selenium (Se) in Pbam by PBE+D3(BJ) → volume per atom 23.3 Å3/atom [experiment: Se (P21/c): volume = 29.25 Å³/atom (150 K, diffraction)]
CaIn2Si2 in P4mm by GGA-PBEsol → volume per atom 27.1 Å3/atom
NbAl5 in P6322, +1.6% strain applied along the [0001] axis by AM05 → volume per atom 16.1 Å3/atom
SrSnS3 in R3m by PET-OMat-S (machine-learned potential) → volume per atom 24.5 Å3/atom
NiPtAg6Cu8 in Pm, -1.2% isotropic strain within the (010) plane by PET-OMAD-S (machine-learned potential) → volume per atom 13.5 Å3/atom
TaVSe5 in I4mm by GGA-PBEsol → volume per atom 36.1 Å3/atom
Hf5NbC6 in C2/m, +2% biaxial strain in the (001) plane by GGA-PBE → volume per atom 12.7 Å3/atom
CuAl3 in Pm-3m by GGA-PBEsol → volume per atom 14.7 Å3/atom
PtNiSi2 in Pmc21 by GGA-PBE → volume per atom 13.8 Å3/atom
LaPrCl6 in P-6, +1.6% biaxial strain in the (0001) plane by GGA-PBEsol → volume per atom 25.7 Å3/atom
Sb2SeTe2 in R3m, +1% strain applied along the [11-20] axis by r2SCAN+D3(BJ) → volume per atom 30.7 Å3/atom [experiment: unstrained Sb2SeTe2 (R-3m): volume = 30.32 Å³/atom (302 K, diffraction)]
Li2RhPtGa4 in R-3m, +1% isotropic strain within the (0001) plane by GGA-PBE → volume per atom 14.7 Å3/atom
copper(I) telluride (Cu2Te) in C2/c by RPBE → volume per atom 26.1 Å3/atom
SbO2F in P4/mmm by r²SCAN → volume per atom 14.6 Å3/atom
LaYAlGaO6 in R3, -1.5% biaxial strain in the (0001) plane by GGA-PBE → volume per atom 11.1 Å3/atom
Mg2HgIn2Ga in Pm by LDA → volume per atom 20.8 Å3/atom